According to MACE-MPA-0 (machine-learned potential), Cr2C (#162) has an energy of formation of -0.12 eV per atom.

At the LDA level, Pb4S2SeTe (#25) (remark: doubtful: it includes the strain energy of another functional's geometry) shows an energy of formation of -0.42 eV per atom.

At the rev-vdW-DF2 level, W2Mo2Se3Te5 (#156) shows an energy of formation of -0.31 eV per atom.

According to LDA, Nb3Ti2Si3 (#193) (remark: doubtful: it includes the strain energy of another functional's geometry) has an energy of formation of -0.72 eV per atom.

According to PBE+U, Sr3Ru2MnO9 (#186) has an energy of formation of -2.32 eV per atom.

According to PBE, SnGe2SiO8 (#71) (remark: doubtful: it includes the strain energy of another functional's geometry) has an energy of formation of -1.65 eV per atom.

According to PBE+U, Ba3CdV2O9 (#164) has an energy of formation of -2.68 eV per atom.

According to PBE, Ag5PS4Cl2 (#38) has an energy of formation of -0.29 eV per atom.

According to PBE, InSi2N (#194) has an energy of formation of 0.48 eV per atom.

According to LDA, Ag2InSn (P3m1) (remark: doubtful: it includes the strain energy of another functional's geometry) has an energy of formation of 0.09 eV per atom.

At the r2SCAN+rVV10 level, cubic perovskite AlBiO3 (#221) shows an energy of formation of -2.33 eV per atom.

According to PET-MAD-S 1.6 (machine-learned potential), BaPbAl4Te8 (#89) has an energy of formation of -0.82 eV per atom.

According to SevenNet-0+D3(BJ) (machine-learned potential), YAlO3 (#167) has an energy of formation of -3.43 eV per atom. As measured, YAlO3 (perovskite, Pnma) has a formation enthalpy of -1813.4 kJ/mol (298 K).

According to PW91, LaYO3 (#156) has an energy of formation of -3.50 eV per atom.

According to PBE+D3, GaB5N4P2 (#8) (remark: doubtful: it includes the strain energy of another functional's geometry) has an energy of formation of -0.36 eV per atom.

According to PBEsol, ZrTa2Mo3C6 (#10) has an energy of formation of -0.34 eV per atom.

According to PBE, La2RuAlO6 (#123) (remark: doubtful: it includes the strain energy of another functional's geometry) has an energy of formation of -2.68 eV per atom.

According to PBEsol, Ta2Ti2CN3 (#8) has an energy of formation of -1.24 eV per atom.

At the PET-MAD-S 1.6 (machine-learned potential) level, Al2B4N5As (Cm) (remark: doubtful: it includes the strain energy of another functional's geometry) shows an energy of formation of -0.67 eV per atom.

According to PBEsol, Ta3Ge2Si4 (#5) (remark: doubtful: it includes the strain energy of another functional's geometry) has an energy of formation of -0.45 eV per atom.

At the MACE-MPA-0 (machine-learned potential) level, Pb5MgS4Se2 (Amm2) (remark: doubtful: it includes the strain energy of another functional's geometry) shows an energy of formation of -0.55 eV per atom.

According to PBEsol, CdAl4As4S (R3m) has an energy of formation of -0.49 eV per atom.

According to LDA, TaNb3As2P2 (#8) (remark: doubtful: it includes the strain energy of another functional's geometry) has an energy of formation of -0.91 eV per atom.

According to PBEsol, a sheet of TiMoSeTe3 has an energy of formation of -0.49 eV per atom.

At the LDA level, ThIrAl (#189) (remark: doubtful: it includes the strain energy of another functional's geometry) shows an energy of formation of -0.94 eV per atom.

According to PBE, Cs2MoLiF6 (Fm-3m) has an energy of formation of -2.62 eV per atom.

According to LDA, Bi3SbS3Te3 (#160) has an energy of formation of -0.31 eV per atom.

At the r2SCAN level, K4ZnP2 (#20) shows an energy of formation of -0.51 eV per atom.

At the PBEsol level, Pt3NiSiGe3 (#6) shows an energy of formation of -0.53 eV per atom.

According to PBE, KLiBi2O6 (#155) (remark: doubtful: it includes the strain energy of another functional's geometry) has an energy of formation of -1.06 eV per atom.

According to PBEsol, Sc2GaBi3 (#187) (remark: doubtful: it includes the strain energy of another functional's geometry) has an energy of formation of -0.30 eV per atom.

According to SevenNet-l3i5 (machine-learned potential), scheelite-type NaReO4 has an energy of formation of -1.81 eV per atom. Experiment gives it a formation enthalpy of -1057 kJ/mol, or -1.826 eV/atom (evaluated thermochemical data).